Calculated properties

Q: What does DFT-r2SCAN give for gadolinium zirconate (Fd$\bar{3}$m)?
A: The magnetization M is 0.00 μB per atom.

Task: estimate the DFT-r2SCAN result for the S interstitial ($\mathrm{S_{i}}$) in manganous ferrocyanide (P$\bar{3}$1m).
Answer: binding energy of an extra sulfur atom to the host lattice -1.61 eV, effective volume of one added sulfur atom 14.0 Å³ and ΔM$_{tot}$ of the cell on adding one S atom 0.00 μB

Task: estimate the DFT-r2SCAN result for La$_2$Ni$_4$ZnSb$_3$ (P$\bar{4}$m2).
Answer: mean atomic volume 19.3 A^3/atom

Task: estimate the r²SCAN+rVV10 result for CdZnPb$_2$As$_4$ (I$\bar{4}$).
Answer: mean atomic volume 27.9 A^3/atom

Task: estimate the DD-RSH-CAM with spin-orbit coupling result for Ca$_6$HfO$_8$ (Fm$\bar{3}$m).
Answer: calculated E$_g$^dir − E$_g$ (DD-RSH-CAM) 0.00 eV

Q: What does DFT-r2SCAN give for Ag$_8$Al (001) (I4/mmm) (slab: large)?
A: The r²SCAN adsorption energy of H$_2$O is -0.46 eV, the r²SCAN adsorption energy of NH$_3$ is -0.82 eV and the r²SCAN relative adsorption energy ΔΔE_ads(H$_2$O − NH$_3$) is 0.35 eV.

Q: What does DFT-r2SCAN give for Pt$_7$Ge (Fm$\bar{3}$m)?
A: The modulus of rigidity (G) is 46 GPa and the modulus of elasticity in tension is 129 GPa.

Experimentally, BiOCl (P4/nmm) has a band gap of 3.29 eV (powder, optical absorption edge).
Task: estimate the DFT-HSE06 result for tetragonal BiOCl (P4/nmm).
Answer: calculated band gap 3.58 eV

Q: What does DFT-r2SCAN give for the (121) surface of MgGaAlSe4 (I-4)?
A: The E$_{surf}$ is 0.59 J/m².

Q: What does DFT-r2SCAN give for L10 CrPt (001) (P4/mmm)?
A: The electron work function is 4.53 eV.

Task: estimate the DFT-r2SCAN result for RbAuSeS2 (C2/c).
Answer: density 4.83 g cm⁻³, formation energy ΔE$_{cp}$ relative to the most competing phases 24 meV atom⁻¹ and cohesive energy per atom 3.05 eV/atom

Task: estimate the r²SCAN+rVV10 result for Cu$_2$BeSiTe$_4$ (I$\bar{4}$).
Answer: density 5.67 g cm⁻³, formation energy ΔE$_{cp}$ relative to the most competing phases 6 meV atom⁻¹ and cohesive energy per atom 3.57 eV/atom

In experiments on Bi2Ga4O9 (Pbam), the band gap is 2.75 eV (powder).
Q: What does DFT-PBEsol give for mullite-type Bi$_2$Ga$_4$O$_9$?
A: The calculated band gap is 2.86 eV.

Q: What does DFT-r2SCAN give for BiInO4 (P2/c) (remark: no self-trapped carrier was found)?
A: The energy gain on self-trapping of an excess electron is 0.00 eV.

Task: estimate the DFT-r2SCAN result for Dy2PtSi3 (Fmmm).
Answer: formation energy -1.10 eV/atom

Q: What does r²SCAN+U+rVV10 give for Ba16BeMn7I48 (P-1)?
A: The density is 5.04 g cm⁻³ and the formation energy ΔE$_{cp}$ relative to the most competing phases is 18 meV atom⁻¹.

Q: What does a search for surface states (r²SCAN) give for Ga2GeTe (I-42d) (remark: may differ on a face or cut of like energy)?
A: The calculated extension of empty surface states into the gap from the conduction band edge is 0.00 eV, the calculated extent of occupied surface states into the band gap is 0.00 eV and the calculated energy range of the band gap covered by surface states is 0.00 eV.

Q: What does DFT-HSE06 give for Ag$_2$CdGeTeSe$_3$ (P1)?
A: The calculated smallest direct band-gap energy E$_g$,dir is 1.18 eV.

Q: What does RPBE give for ordered ZrSb$_{0.5}$As$_{0.5}$ (01$\bar{1}$5) (R3m)?
A: The adsorption energy of intact N$_2$ (RPBE) is -0.56 eV.

Task: estimate the DFT-r2SCAN result for Y$_2$IrCu$_3$ (P2$_1$/m) (ISPIN = 1).
Answer: mean atomic volume 18.0 A^3/atom

Q: What does DFT-HSE06 give for stannite copper cadmium germanium selenide?
A: The magnetization M is 0.00 μB per atom.

Q: What does r²SCAN+U give for Ca$_2$MnF$_6$ (10$\bar{1}$0) (P$\bar{3}$m1)?
A: The E$_{surf}$ is 0.64 J/m².

Task: estimate the DFT-HSE06 result for TlHPO$_3$ (P2$_1$/c).
Answer: mean atomic volume 16.3 A^3/atom

Q: What does DFT-r2SCAN give for ScTi$_2$N$_3$ (Immm)?
A: The degree of elongation of the equilibrium particle shape is 1, the flatness of the crystal's equilibrium form is 1.002, the mean specific surface energy of the Wulff polyhedron is 1.45 J/m², the formation energy of a 5 nm nanoparticle is -1.872 eV/atom and the sphericity of the Wulff shape is 0.81.